First-principles data

* Sn2Si2CGe3 in Amm2, -4.5% uniaxial strain along [001]: DFT-r2SCAN atomic volume 21 Å³/atom
* Au3Pd in P6_3/mmc: DFT-r2SCAN atomic volume 17 Å³/atom
* HfNi6Al in P4/mmm: DFT-r2SCAN atomic volume 12 Å³/atom
* NiAs-type MgTe in P63/mmc: SevenNet-l3i5 (machine-learned potential) atomic volume 27 Å³/atom [experimental value: MgTe (P63mc): volume 33.00 Å³/atom (diffraction)]
* GaAl2N2P in P3m1, -2.25% uniaxial strain parallel to [11-20]: DFT (LDA) atomic volume 13 Å³/atom
* ScHf3N2S2 in P3m1: HSE12s atomic volume 14 Å³/atom
* CrGa2Te4 in P-3m1: r2SCAN+rVV10 atomic volume 29 Å³/atom
* Ag4Au4Ge in I4/mmm: DFT-r2SCAN atomic volume 17 Å³/atom
* TiTa2Nb3N6 in P3m1: OFR2 atomic volume 11 Å³/atom
* HfIr2Ga in I4/mmm: DFT-r2SCAN atomic volume 16 Å³/atom
* Fe2O3 in R-3c: DFT-HSE06 atomic volume 9 Å³/atom [experimental value: volume 10.04 Å³/atom (diffraction)]
* palmierite-type Ba3P2O8: DFT-r2SCAN atomic volume 15 Å³/atom [experimental value: volume 14.64 Å³/atom (diffraction)]